{"compound": "tetragonal SnBe2SiP4", "space_group": "No. 82", "method": "DD-r²SCANH with spin-orbit coupling", "calculated band gap [eV]": 1.7}
{"compound": "zinc-blende ScP", "method": "DFT-r2SCAN", "net magnetic moment μ [μB per atom]": 0.0}
{"compound": "trigonal AlBiTeO6", "space_group": "No. 149", "method": "DFT-HSE06", "Heyd–Scuseria–Ernzerhof (HSE06) bulk modulus B [GPa]": 158, "G_HSE06 [GPa]": 79, "HSE06 Young's modulus [GPa]": 203}
{"compound": "monoclinic ordered Mg0.8Zn0.2O", "space_group": "No. 12", "method": "an optimally tuned hybrid (PBE-based, with a spin-orbit correction)", "calculated difference between the minimum direct gap and the fundamental gap with the optimally tuned hybrid functional [eV]": 0.32}
{"compound": "trigonal Al16FeTi16Hf15", "space_group": "No. 164", "method": "DFT-r2SCAN", "shear modulus G [GPa]": 76, "tensile modulus [GPa]": 185}
{"compound": "tetragonal GaAuK2", "space_group": "No. 129", "method": "r²SCAN+rVV10", "net magnetic moment μ [μB per atom]": 0.0}
{"compound": "tetragonal In2CdSiAs4", "space_group": "No. 82", "method": "r²SCAN+rVV10", "mass density [g/cm^3]": 5.38, "E_hull (compound itself excluded from the hull) [meV/atom]": 21, "cohesive energy [eV per atom]": 3.21}
{"compound": "monoclinic Nb3CrSe10", "space_group": "No. 8", "method": "r²SCAN+rVV10", "remark": "the magnetic order is undecided", "largest atomic magnetic moment [μ_B]": 2.79, "spontaneous magnetization [T]": 0.09, "absolute value of the spin polarization at E_F [%]": 32}
{"compound": "triclinic CdKGeAs2", "space_group": "No. 2", "method": "an optimally tuned hybrid with spin-orbit coupling", "calculated band gap [eV]": 1.4}
{"compound": "monoclinic RuHg7Cu16Si8Te24S8", "space_group": "No. 8", "method": "r²SCAN+rVV10", "calculated band gap [eV]": 0.2}
{"compound": "(101)-oriented orthorhombic InPdCa surface", "space_group": "No. 62", "method": "DFT-r2SCAN", "r2SCAN molecular adsorption energy of H2S [eV]": -0.65}
{"compound": "tetragonal GaMnGe", "space_group": "No. 129", "method": "r²SCAN+rVV10", "net magnetic moment μ [μB per atom]": 0.0, "experiment": "net moment = 0.553 μB/atom (at 4.2 K, from the saturation magnetisation)"}
{"compound": "(0001)-oriented rhombohedral InRu5Hf4 surface", "space_group": "No. 166", "method": "DFT-r2SCAN", "γ_surf [J/m2]": 2.3}
{"compound": "orthorhombic Bi2SiO5", "space_group": "No. 36", "method": "r²SCANh", "calculated band gap [eV]": 4.0}
{"compound": "tetragonal BiIn2As", "space_group": "No. 115", "method": "r²SCAN+rVV10", "E_form [eV per atom]": -0.2}
{"compound": "MgCaSiO4 olivine", "method": "DFT-HSE06", "electron complexity factor (HSE06)": 1, "HSE06 electron effective mass along the lightest direction [m0]": 0.47, "effective mass m* of electrons along the axis of largest mass from the HSE06 hybrid functional [m0]": 0.47, "min[E_CB2(k) − E_CB1(k)] for k near the CBM (HSE06) [eV]": 1.28, "assured N_v*K* for electrons (HSE06)": 1, "assured DOS mass m_d* for electrons from HSE06 [m0]": 0.46}
{"compound": "(20-1)-oriented monoclinic Ga7BiSe20 surface", "space_group": "No. 8", "method": "r²SCAN+rVV10", "γ_surf [J/m2]": 0.1}
{"compound": "orthorhombic CdAg2SiSeS3", "space_group": "No. 31", "method": "DFT-r2SCAN", "E_form [eV per atom]": -0.5}
{"compound": "(312)-oriented tetragonal Be4CdTe5 surface", "space_group": "No. 82", "system": "against: water", "method": "band alignment (HSE06, as a correction to r²SCAN+rVV10)", "height of the HSE06 conduction band edge above the water reduction level at pH 7 [eV]": 1.14, "OER driving force of photogenerated holes at pH 7 from HSE06 [eV]": 0.37, "minimum HSE06 band-edge margin of the lowest-energy surface for straddling the water redox potentials at neutral pH [eV]": 0.37}
{"compound": "(11-1)-oriented monoclinic V47ZrN24 surface", "space_group": "No. 8", "method": "DFT-r2SCAN", "γ_surf [J/m2]": 2.8}
{"compound": "Mg8Pb", "space_group": "I4/mmm", "method": "DFT-r2SCAN", "E_form [eV per atom]": 0.0}
{"compound": "Sc2O2S", "space_group": "P63/mmc", "system": "(0001) surface", "method": "r²SCAN+rVV10", "remark": "about 0.5 eV more on a face of like energy", "electron affinity E_ea calculated with a semilocal XC functional [eV]": 3.19, "ionization potential (semilocal DFT) [eV]": 5.54}
{"compound": "InGa7Sb8", "space_group": "F-43m", "method": "HSE06+D3", "calculated band gap [eV]": 0.8}
{"compound": "(010)-oriented monoclinic Hg4GeS6 surface", "space_group": "No. 9", "method": "the study of adsorption in HSE06 (starting from r²SCAN's structures)", "HSE06 adsorption energy of CO [eV]": -0.06}